Calculated properties

Formula; Space group; expt.; Theory; Remark; Result
Ni2CuGa; I4/mmm; -; PET-OMat-S (machine-learned potential); -; "G_VRH 69.41 GPa; Young's modulus (Voigt–Reuss–Hill average) 182.9 GPa; c11 240.8 GPa; c12 116.6 GPa; c13 145.8 GPa; c33 207.0 GPa"
wurtzite BP; P63mc; BP (F-43m): shear modulus = 157 GPa (polycrystal, derived from nanoindentation modulus and X-ray bulk modulus), Young's modulus = 362 GPa (polycrystal, nanoindentation); GGA-PBEsol; -; "G_VRH 163.7 GPa; Young's modulus (Voigt–Reuss–Hill average) 371.6 GPa; c11 412.5 GPa; c12 63.37 GPa; c13 28.32 GPa; c33 464.3 GPa"
Co4 Ga1 Hf3; Im-3m; -; MACE-MPA-0 (machine-learned potential); -; "G_VRH 59.88 GPa; Young's modulus (Voigt–Reuss–Hill average) 158.6 GPa; largest normal-mode wavenumber at the simulation cell's Brillouin-zone center 172.4 cm^-1; formation energy referenced to the Pm-3m phases of CoGa and CoHf -21.27 meV atom⁻¹; νH 0.324; polycrystalline longitudinal elastic wave velocity vl 4.394 km s⁻¹"
MgCrO4; Cmcm; -; PET-OMAD-S (machine-learned potential); -; "G_VRH 43.16 GPa; Young's modulus (Voigt–Reuss–Hill average) 106.1 GPa; νH 0.230; polycrystalline longitudinal elastic wave velocity vl 6.195 km s⁻¹; transverse sound velocity vt of the polycrystalline aggregate 3.670 km s⁻¹; Debye temperature (elastic) 526.9 K"
WMo2Pt; P42/mmc; -; MACE-MPA-0 (machine-learned potential); -; "G_VRH 87.81 GPa; Young's modulus (Voigt–Reuss–Hill average) 242.2 GPa; c11 497.5 GPa; c12 237.6 GPa; c13 248.3 GPa; c33 540.3 GPa"
Cu3 Pd1 Pt2; P4/mmm; -; MACE-MPA-0 (machine-learned potential); -; "G_VRH 53.94 GPa; Young's modulus (Voigt–Reuss–Hill average) 145.2 GPa; c11 245.7 GPa; c12 86.45 GPa; c13 146.9 GPa; c33 169.3 GPa"
Ag1 Al2 Cu1 O4; P-6m2; -; LDA+U; -; "G_VRH 73.59 GPa; Young's modulus (Voigt–Reuss–Hill average) 195.3 GPa; c11 322.4 GPa; c12 89.23 GPa; c13 86.67 GPa"
CaMg5Se6; Cm; -; MACE-MPA-0 (machine-learned potential); -; "G_VRH 14.95 GPa; Young's modulus (Voigt–Reuss–Hill average) 40.50 GPa; largest normal-mode wavenumber at the simulation cell's Brillouin-zone center 274.8 cm^-1; formation energy referenced to the F-43m phases of MgSe and CaSe 11.91 meV atom⁻¹; νH 0.355; polycrystalline longitudinal elastic wave velocity vl 4.627 km s⁻¹"
O2 P1 Se1 Ti4; P-6m2; -; MACE-MPA-0 (machine-learned potential); -; "G_VRH 73.02 GPa; Young's modulus (Voigt–Reuss–Hill average) 195.3 GPa; c11 268.1 GPa; c12 146.9 GPa; c13 171.7 GPa; c33 293.6 GPa"
Cl6 Hg1 Nb2; C2/m; -; rVV10; -; "G_VRH 9.47 GPa; Young's modulus (Voigt–Reuss–Hill average) 24.92 GPa; νH 0.316"
ZrNb3O6; R-3; -; SevenNet-0 (machine-learned potential); -; "G_VRH 44.07 GPa; Young's modulus (Voigt–Reuss–Hill average) 117.9 GPa; c11 178.8 GPa; c12 96.25 GPa; c13 89.93 GPa; c33 176.4 GPa"
Mn3 Si1; Pm-3n; -; HSE; doubtful; "G_VRH 62.92 GPa; Young's modulus (Voigt–Reuss–Hill average) 143.3 GPa; c11 189.4 GPa; c12 4.38 GPa; c44 48.39 GPa; νH 0.139"